When PbZn3TeSSe2 (Cm) is calculated with r2SCAN+D3(BJ) (remark: doubtful: it includes the strain energy of another functional's geometry), the E_form is -0.63 eV atom⁻¹.
We ran rVV10 on GeSb4Se7 (P-3m1) and found that its G_Hill is 25.28 GPa, its polycrystalline Young's modulus (Hill) is 63.08 GPa, its elastic stiffness coefficient c11 is 89.62 GPa, its elastic stiffness coefficient c12 is 24.76 GPa, its elastic stiffness coefficient c13 is 26.45 GPa and its elastic stiffness coefficient c33 is 51.99 GPa.
When Sr2Ga2Al2TeS7 (Cm) (+1.2% uniaxial strain parallel to [100]) is calculated with GGA-PBEsol, the frequency of the lowest Γ-point optical mode (negative values denote imaginary frequencies) is 48.07 1/cm, the average electronic part of the relative permittivity is 5.491 and the mean long-wavelength refractive index is 2.343.
We ran GGA-PBEsol on SrAsPN4 (Cc) and found that its electron effective mass is 0.66 m_0.
We ran HSE on Rb2SnH6 (P-3m1) and found that its Debye temperature from elastic wave velocities is 224.7 K.
When rutile IrO2 is calculated with HISS, the mean atomic volume is 10.3 Å³/atom. When it is measured, the volume is 10.68 Å³/atom (diffraction).
When W2Co3Al (Cmmm) ((001)-plane biaxial strain: -1.2%) is calculated with EAM (force field) (remark: doubtful: it relaxed to a cell whose proportions differ from the given one's by over 8%), the energy difference ΔE with respect to the unstrained lattice is 1.964 meV atom⁻¹ and the mean in-plane stress (negative in compression) is -1.897 GPa.
We ran r²SCAN on Nb4C3 (I4/mmm) and found that its electron-phonon resistivity at 300 K is 50.5 μΩ-cm.